Compound & Symmetry & Case & experimental value & Method & Remark & Result \\
\hline
BeGeN$_{2}$ & - & thin (110)-oriented layer, approximately 7 Å thick, indexed in the ordered unit cell, with Cd on the outermost Be sites & - & HISS+SOC & - & VBM depth below vacuum 5.03 eV \\
TiMoCN & P3, No. 143 & neutral C vacancy (V$_{C}$), cell size N$_{atoms}$ = 36 & - & PBEsol & - & density of states within about 0.4 eV of the Fermi energy 0.407 states/eV per atom \\
Ta5Pd & Cmmm & (010) surface, 20.2 Å film & - & BEEF-vdW & doubtful: it includes the strain energy of another functional's geometry & specific surface energy 2.88 J m⁻² \\
tantalum molybdenum sulfide TaMoS$_{4}$ & Pmma, No. 51 & 2D sheet, thickness 1 layer & - & HSE06+D3(BJ) & doubtful: it includes the strain energy of another functional's geometry & heat of formation -1.01 eV/atom \\
intermetallic Y$_{5}$Ir$_{2}$Ga & Fmmm, No. 69 & Sn-for-Ga substitution (Sn$_{Ga}$), substitution level 1/4 & - & PET-MAD-S 1.6 (machine-learned potential) & - & substitution energy -0.59 eV \\
PuCl3 & P63/m & - & volume 24.99 Å³/atom (diffraction) & PET-OMat-S (machine-learned potential) & - & atomic volume 25.7 Å3/atom \\
6R-TaSe$_{2}$ & - & As-for-Ta substitution (As$_{Ta}$) (site 2 of 2), substitution level 1/8 & - & rVV10 & - & a-axis lattice constant 3.556 angstrom; cell length c 38.35 angstrom; mean distance between the dopant and its 6 nearest neighbours 2.806 angstrom; volume change per atom 2.844 % \\
lead iron tantalum oxide Pb$_{2}$FeTaO$_{6}$ & I4/m, No. 87 & - & - & r²SCAN+rVV10 & not the ground state; doubtful: it includes the strain energy of another functional's geometry & heat of formation -2.07 eV/atom \\
beryllium cadmium selenide BeCdSe$_{2}$ & I$\bar{4}$2d, No. 122 & neutral Li at an interstitial site (Li$_{i}$), relative to the pure elements, supercell of 32 atoms & - & PBEsol & - & E$_{form}$ 0.75 eV \\
CdHg5Te6 & P31m & - & - & Stillinger-Weber (force field) & - & transverse wave speed c$_{T}$ in a polycrystalline solid 1.407 km s⁻¹; Debye characteristic temperature from elastic data 145.6 K \\
potassium zirconium fluoride KZrF$_{5}$ & Immm, No. 71 & - & - & LDA & - & calculated band gap 5.98 eV \\
alpha″-Fe$_{8}$N & - & - & ordered moment 2.8 μB (α'', powder, for Fe, 298 K, average over Fe sites, approximate, neutron diffraction) & PBEsol & - & spin polarisation near the Fermi level -12.67 %; maximum site-projected spin moment 2.740 μ_B \\